* HfN (hafnium(III) nitride) (P6_3/mmc), +1% biaxial strain in the (0001) plane: PET-OMat-S (machine-learned potential) V/N 11.9 Å³ per atom; vs experimental value: unstrained HfN (Fm-3m): volume = 11.53 Å³/atom (diffraction)
* PbSi3C3Sn (P3m1), +1.6% biaxial strain in the (0001) plane: rev-vdW-DF2 V/N 15.7 Å³ per atom